| formula | symmetry | system | theory | mean atomic volume [Å³ per atom] | measured |
|---|---|---|---|---|---|
| SrNbO2 (strontium niobium oxide) | R-3m | - | PET-OMat-S (machine-learned potential) | 13.3 | - |
| Mn-Au-Ga compound MnAu2Ga | Fm-3m | uniaxially strained by -1.2% along [110] | r2SCAN+rVV10 | 16.1 | - |
| IrCuZn4Si2 (iridium copper zinc silicide) | P-6m2 | - | PET-OMAD-S (machine-learned potential) | 14.2 | - |
| Rh-Pt compound RhPt | Pm-3m | - | optB88-vdW | 15.3 | - |
| beta-BeO | - | uniaxially strained by +1% along [001] | r2SCAN | 7.2 | unstrained BeO (P42/mnm): volume = 6.97 Å³/atom (diffraction) |
| LaScRhSi2 (lanthanum scandium rhodium silicide) | I-4m2 | - | PET-MAD-S 1.6 (machine-learned potential) | 19.6 | - |
| Ga5AlAs4Sb2 | P3m1 | - | PBEsol | 24.6 | - |
| BaSr2MgSi2O8 | P-3m1 | - | rigid-ion Morse (force field) | 13.6 | - |